When BeSb2O6 (P42/mnm) is calculated with r²SCAN, the mean atomic volume is 10.2 Å3/atom.
We ran r²SCAN on Nb$_{2}$Rh$_{9}$Zn (P4/mmm, No. 123) and found that its mean atomic volume is 14.2 Å3/atom.
We ran r²SCAN on Ni$_{3}$InAs (Pbcm, No. 57) and found that its mean atomic volume is 13.7 Å3/atom.
We ran r²SCAN on YCu2Si2 (I4/mmm) and found that its mean atomic volume is 15.6 Å3/atom.
We ran r²SCAN on LaCuGa$_{2}$ (Cmcm, No. 63) and found that its mean atomic volume is 19.6 Å3/atom.
We ran r2SCAN+rVV10 on NH$_{4}$Sc(NH$_{3}$)F$_{4}$ (C2, No. 5) and found that its mean atomic volume is 8.5 Å3/atom.
When BiAlSe2 (C2/c) is calculated with r2SCAN+rVV10, the mean atomic volume is 24.9 Å3/atom.
When BaPdIn (P213) is calculated with r²SCAN, the mean atomic volume is 31.4 Å3/atom.
When ReIr (P$\bar{6}$m2, No. 187) is calculated with r²SCAN, the mean atomic volume is 14.3 Å3/atom.
When Ag$_{8}$Sb$_{5}$As$_{3}$S$_{16}$ (P1, No. 1) is calculated with r²SCAN, the mean atomic volume is 22.0 Å3/atom.
When Co$_{2}$Zn$_{3}$Ga$_{7}$ (C2/c, No. 15) is calculated with r²SCAN, the mean atomic volume is 15.9 Å3/atom.
When Tl3MnHf2Se6 (C2/m) is calculated with r2SCAN+rVV10, the mean atomic volume is 25.7 Å3/atom.
When Ti$_{5}$Cr$_{7}$ (P$\bar{3}$m1, No. 164) is calculated with r²SCAN, the mean atomic volume is 13.8 Å3/atom.
We ran r2SCAN+rVV10 on C9H24Cl2N2O (P-1) and found that its mean atomic volume is 8.8 Å3/atom.
When HoCu₄Ag (F4̄3m) is calculated with r²SCAN, the mean atomic volume is 14.6 Å3/atom.
We ran r²SCAN on Ca$_{2}$Pt$_{4}$GaGe$_{3}$ (P$\bar{4}$m2, No. 115) and found that its mean atomic volume is 18.6 Å3/atom.
When Ti2TaMn3 (P4/mmm) is calculated with r²SCAN, the mean atomic volume is 13.9 Å3/atom.
We ran r2SCAN+U+rVV10 on Rb$_{2}$NiBr$_{2}$Cl$_{4}$ (I4/mmm, No. 139) and found that its mean atomic volume is 26.4 Å3/atom.
When Ca3Ga2Sb4 (C2/c) is calculated with r2SCAN+rVV10, the mean atomic volume is 29.2 Å3/atom.
When Zr$_{2}$Zn$_{3}$ (P4/mbm, No. 127) is calculated with r²SCAN, the mean atomic volume is 17.8 Å3/atom.
When Sb$_{2}$OS$_{2}$ (C2/m, No. 12) is calculated with r2SCAN+rVV10, the mean atomic volume is 21.9 Å3/atom. Experiment gives Sb2OS2 (P-1) a volume of 21.36 Å³/atom (diffraction).
We ran r²SCAN on IrPd$_{2}$Sn$_{4}$ (R$\bar{3}$m, No. 166) and found that its mean atomic volume is 21.0 Å3/atom.
When BaPtSeO6 (P312) is calculated with r²SCAN, the mean atomic volume is 14.5 Å3/atom.
When KPbMnCl$_{6}$ (C2/c, No. 15) is calculated with r2SCAN+U+rVV10, the mean atomic volume is 29.1 Å3/atom.
When RbTlSiSe$_{3}$ (C2/m, No. 12) is calculated with r2SCAN+rVV10, the mean atomic volume is 30.7 Å3/atom.
We ran r²SCAN on Sc$_{3}$MgPt$_{4}$ (P4/mmm, No. 123) and found that its mean atomic volume is 17.2 Å3/atom.
We ran r2SCAN+rVV10 on KHo$_{2}$CuSe$_{4}$ (Cmcm, No. 63) and found that its mean atomic volume is 24.8 Å3/atom. Experimentally, it has a volume of 25.16 Å³/atom (diffraction).
When Ba$_{6}$MgAl (I4/mmm, No. 139) is calculated with r²SCAN, the mean atomic volume is 52.9 Å3/atom.
We ran r²SCAN on ScPt$_{2}$Au (I4/mmm, No. 139) and found that its mean atomic volume is 16.5 Å3/atom.
When Ca$_{2}$BiF (P4/nmm, No. 129) is calculated with r²SCAN, the mean atomic volume is 24.2 Å3/atom.
We ran r²SCAN on La$_{3}$Zn$_{2}$In$_{4}$ (C2/m, No. 12) and found that its mean atomic volume is 27.0 Å3/atom.
When CaAu$_{4}$Zn$_{2}$ (I4/mmm, No. 139) is calculated with r²SCAN, the mean atomic volume is 18.2 Å3/atom.